DFT results

Task: estimate the Stillinger-Weber (force field) result for Hg4SeTe2S (#39).
Answer: bulk elastic modulus 50 GPa

Q: What does PBE give for TbCo2Sn2 (P4/nmm)?
A: The lattice constant a is 4.332 angstrom and the c is 10.28 angstrom.

Q: What does PET-MAD-S 1.6+D3(BJ) (machine-learned potential) give for CuC5N3H4S (#4) (biaxial ε_∥ = +1%, (001) plane)?
A: The E_strain is 0.250 meV/atom and the mean in-plane normal stress in the tension-positive convention is 0.367 GPa.

Q: What does r2SCAN give for ZrTiSi2 (#11) (biaxial ε_∥ = -4.5%, (100) plane)?
A: The electronic density of states near the Fermi level (within about 0.2 eV) is 0.279 states/eV per atom.

Task: estimate the TPSS result for TiMoCo4 (#216).
Answer: electronic density of states near the Fermi level (within about 0.2 eV) 1.720 states/eV per atom

Q: What does HSE06@PBE give for rutile germanium oxide (#136) (Pnnm before geometry optimization)?
A: The calculated minimum direct band gap is 3.418 eV.
When it is measured, the band gap is 4.68 eV (rutile, 10 K, optical absorption).

Task: estimate the PBE result for Dy3Ni6Si2 (#229).
Answer: cell volume per atom 15 Å3/atom

Task: estimate the PBE+U result for ErCr7O12 (#204).
Answer: cell volume per atom 10 Å3/atom

Task: estimate the WC result for a two-dimensional structure of tungsten disulphide (WS2) (biaxially strained in plane by +2%).
Answer: E_strain 11.91 meV/atom and mean in-plane 2D stress (positive = tensile) 3.420 N/m

Task: estimate the WC result for D03 Mg3La.
Answer: electronic density of states near the Fermi level (within about 0.2 eV) 0.518 states/eV per atom and Fermi-surface average of v_F 5.395 10⁵ m/s

Q: What does PBEsol give for AuLi2AsTe4 (P-42m) (-1.6% biaxial strain in the (110) plane)?
A: The electronic density of states near the Fermi level (within about 0.2 eV) is 0.398 states/eV per atom, the E_strain is 1.546 meV/atom and the mean in-plane normal stress in the tension-positive convention is -0.472 GPa.

Q: What does GW (G₀W₀@PBE) give for GeSiO4 (#65) (under uniaxial strain of -1.2% in the [100] direction)?
A: The calculated minimum direct band gap is 5.134 eV.

Task: estimate the HSE06 result for indium(III) phosphide (InP) (under uniaxial strain of -2% in the [110] direction).
Answer: calculated bandgap energy 1.2 eV
In experiments on unstrained InP (sphalerite, F-43m), the band gap is 1.35 eV (at Γ).

Task: estimate the PBEsol result for MnCoTe2 (Pmma) (-1% biaxial strain in the (001) plane).
Answer: magnetization M 0.6 μ_B/atom

Q: What does revPBE+D3(BJ) give for Ag2Cu2TeO6 (C2/m)?
A: The magnetization M is 0.0 μ_B/atom.

Q: What does LDA give for Ta3Pb3C4Ge2 (P3m1) (remark: doubtful)?
A: The electronic density of states near the Fermi level (within about 0.4 eV) is 0.529 states/eV per atom.

Q: What does PBE give for HfSiC2 (P63mc) (remark: doubtful)?
A: The c is 10.85 angstrom.

Q: What does PBE give for antifluorite lithium telluride (#225) (under uniaxial strain of +0.75% in the [001] direction)?
A: The E_strain is 0.127 meV/atom and the σ (uniaxial, tension positive) is 0.294 GPa.

Q: What does LDA give for titanium orthosilicate (TiSiO4) (#65)?
A: The conduction-band effective mass is 0.81 m0.

Q: What does EAM (force field) give for AuCuAl2 (#164)?
A: The elastic constant C11 is 90.09 GPa, the elastic constant C12 is 104.7 GPa, the elastic constant C13 is 85.43 GPa, the elastic constant C33 is 118.7 GPa and the elastic constant C44 is 31.14 GPa.

Task: estimate the r2SCAN result for Ru2CoNiSi8 (#8) (under uniaxial strain of -1% in the [001] direction).
Answer: cell volume per atom 14 Å3/atom

Task: estimate the SevenNet-0 (machine-learned potential) result for CaLa2S4 (I-42d) (-1% biaxial strain in the (001) plane).
Answer: cell volume per atom 23 Å3/atom

Q: What does PET-OMat-S (machine-learned potential) give for orthorhombic dinickel germanide (biaxial ε_∥ = -2%, (100) plane)?
A: The cell volume per atom is 12 Å3/atom.

Q: What does PBEsol give for cesium cadmium triiodide (CsCdI3) (#221)?
A: The cell volume per atom is 41 Å3/atom.

Q: What does PBE give for W2MoGeSi5 (#8) (uniaxial [001] strain of +3%, laterally clamped)?
A: The calculated bandgap energy is 0.0 eV.

Q: What does PBE+D3(BJ) give for selenium (Se) (#152)?
A: The cell volume per atom is 24 Å3/atom.
Experimentally, it has a volume of 27.10 Å³/atom (diffraction).

Task: estimate the EAM (force field) result for Co2AgAu (#187) (uniaxial [1-100] strain of +2.25%, laterally clamped).
Answer: E_strain 4.931 meV/atom and σ (uniaxial, tension positive) 4.816 GPa

Q: What does PBEsol give for TiTaNbCo9 (#99) (biaxial ε_∥ = +0.8%, (001) plane)?
A: The cell volume per atom is 11 Å3/atom.

Task: estimate the vdW-DF-cx result for SrFe2P4O14 (#2) (biaxial ε_∥ = +3%, (001) plane) (remark: not the ground state).
Answer: highest spin moment of any atom 4.092 μB

Q: What does optB88-vdW give for In8Te3Se3S2 (P3m1) (-1.2% uniaxial strain along [1-100])?
A: The E_strain is 0.714 meV/atom and the σ (uniaxial, tension positive) is -0.568 GPa.

Task: estimate the PBEsol result for a sheet of Ti2S3Se (remark: doubtful).
Answer: WF 5.8 eV

Q: What does r2SCAN give for Zr2InC MAX phase (#194)?
A: The cell volume per atom is 18 Å3/atom.